PbSn2Te2Se in C2; GGA-PBEsol (remark: doubtful: it relaxed to a cell whose proportions differ from the given one's by over 8%); theoretical bandgap 0.00 eV
GaAl2N3 in C222; HSE; theoretical bandgap 4.56 eV [expt.: GaAl2N3 (alloy, P63mc): band gap 4.87 eV (film, optical transmittance and reflectance)]
AlGa3N4 in Pm-3m; GGA-PBEsol; theoretical bandgap 0.81 eV [expt.: Al0.25Ga0.75N (alloy): optical gap 4.2 eV (film, nanostructure, 10 K, approximate absorption edge, waveguide layer in GaN quantum dot heterostructure, photoluminescence excitation)]
InGa2AlO6 in R-3, at p = 5 GPa; mBJ; theoretical bandgap 4.84 eV
ScInAl2N4 in P2/m; r²SCAN; theoretical bandgap 2.26 eV
MgZnSe2 in Pmn21; GGA-PBEsol; theoretical bandgap 1.74 eV
hexagonal Gd2O2S in P-3m1; HSE; theoretical bandgap 3.94 eV [expt.: optical gap 4.6 eV (roughly, at an unstated temperature)]
Ca5Mg in P4/mmm; HSEsol; theoretical bandgap 0.00 eV
NdScSi in I4/mmm; GGA-PBEsol; theoretical bandgap 0.00 eV
In3Ga2P5 in R3m; HISS; theoretical bandgap 1.77 eV
MgIn2SeS3 in P1, +3.6% uniaxial strain parallel to [100]; MGGAC; theoretical bandgap 2.83 eV
orthorhombic silicon diselenide; rev-vdW-DF2; theoretical bandgap 1.42 eV [expt.: SiSe2 (phase not stated): band gap 2.4 eV]
V4AgCuC2 in P-6m2; HSE; theoretical bandgap 0.00 eV
Cu3S2 in R32; HISS; theoretical bandgap 0.00 eV
In2Al2P3N in Pmm2; HSE; theoretical bandgap 1.26 eV
KNaLi2Be4Sb4 in C2/m; HSE; theoretical bandgap 1.25 eV